Simulation summary

## cubic Laves phase ScAl2
WC results
mean atomic volume: 17.9 Å3/atom

## LiZn2InSe4 (space group I-42m)
PET-OMAD-S (machine-learned potential) results
Voigt–Reuss–Hill shear modulus: 20.17 GPa
E_Hill: 52.87 GPa
elastic constant C11: 61.68 GPa
elastic constant C12: 37.45 GPa
elastic constant C13: 38.27 GPa
elastic constant C33: 67.38 GPa

## SnMoS4 (space group P-6m2), on the lattice of TiMoS4
PBE+D3(BJ) results
mean distance to the closest neighbouring atom: 2.458 Å
Sn-site bond length averaged over the 6 nearest neighbours: 2.504 Å

## Ta2NbSi6 (space group C222), (100) in-plane biaxial strain of +1.6%, no out-of-plane cell relaxation
DFT-PBE results
D(E) averaged from about 0.2 eV below to about 0.2 eV above EF: 0.394 states/eV per atom
E_strain: 10.87 meV/atom
average in-plane stress (tensile positive): 7.221 GPa

## MnFe2NiGe2 (space group P3m1)
MACE-MPA-0 (machine-learned potential) results
bulk modulus B0: 129 GPa

## Ga8TeSe7 (space group P3m1), under biaxial strain of -2.4% in the (0001) plane
PBEsol+D3 results
hole effective mass (harmonic mean over directions): 0.255 m₀

## Al3GaO6 (space group Cm), under biaxial strain of +4.5% in the (010) plane
DFT-r2SCAN results
calculated lowest direct band-gap energy E_dir: 4.395 eV
expt.: Al3GaO6 (alloy, R-3c): band gap 7.88 eV (film, XPS energy-loss onset)

## HfMoN2 (space group P-6m2), under biaxial strain of -2% in the (0001) plane
DFT-PBEsol results
lowest zone-center optical phonon frequency (negative if imaginary): 116.4 cm-1

## GaAl5P6 (space group Pm)
DFT (LDA) results
calculated energy band gap: 1.43 eV

## Cu2InAlO4 (space group P-3m1)
LDA+U results
remark: without LO-TO splitting
ω_max(Γ): 773 cm-1

## PbGe (space group F-43m), on the lattice of SnGe
DFT-PBEsol results
remark: without LO-TO splitting
ω_max(Γ): 209 cm-1

## Mg2SnGeO6 (space group Cm)
MACE-MPA-0 (machine-learned potential) results
mean atomic volume: 12.2 Å3/atom

## PtPdSi2 (space group Pmn21)
DFT (LDA) results
D(E) averaged from about 0.2 eV below to about 0.2 eV above EF: 0.254 states/eV per atom

## PtNiO2 (space group R-3m)
DFT-PBE results
remark: not the ground state; doubtful: the run may have ended in a false, metastable or unconverged electronic or spin state
D(E) averaged from about 0.2 eV below to about 0.2 eV above EF: 0.719 states/eV per atom
⟨vF⟩: 3.233 10⁵ m/s
highest spin moment of any atom: 0.000 Bohr magnetons

## CdZn2Te3 (space group P6_3mc)
DFT-r2SCAN results
mean atomic volume: 30.7 Å3/atom

## Al2NP (space group P3m1)
DFT-PBE results
mean atomic volume: 15.3 Å3/atom